Sc3N2 (C2/m) by rMS-RPBEl → volume 14.5 Å³ per atom
ordered Mg0.2Zn0.8Se0.2Te0.8 (Imm2), -2.4% uniaxial strain along [001] by MACE-MPA-0 (machine-learned potential) → volume 29.3 Å³ per atom
RuPtGaAl (F-43m) by HISS → volume 13.5 Å³ per atom
Hg6SSeTe4 (P3m1) by Stillinger-Weber (force field) → volume 31.1 Å³ per atom
iron diantimonide (Pnnm) by GGA-PBEsol → volume 19.3 Å³ per atom [lab value: volume 20.32 Å³/atom (diffraction)]
AgCd2AlO4 (I-42m) by LDA → volume 13.8 Å³ per atom
NbMoN (Pmn21) by LDA → volume 12.4 Å³ per atom
Sr3PdAs4 (Immm) by BEEF-vdW → volume 28.3 Å³ per atom
Sr3Cu2AgAs3 (R32) by BEEF-vdW → volume 24.5 Å³ per atom
TaCu2Al (P4/mmm) by LDA → volume 13.5 Å³ per atom
Ca6Ni3Pd2Rh (Immm) by PET-OMat-S (machine-learned potential) → volume 20.7 Å³ per atom
white tin (elemental tin) by SevenNet-l3i5 (machine-learned potential) → volume 28.4 Å³ per atom [lab value: volume 27.06 Å³/atom (298 K, diffraction)]
AsNO (Cc) by GGA-PBEsol → volume 15.0 Å³ per atom
NaGaAs (C2/m), -2% biaxial strain in the (001) plane by r²SCAN → volume 22.7 Å³ per atom
NaAlAsH (P63mc) by HSE → volume 18.7 Å³ per atom
ordered Mg0.25Cd0.5Hg0.25S (P3m1) by PET-MAD-S 1.6+D3(BJ) (machine-learned potential) → volume 24.5 Å³ per atom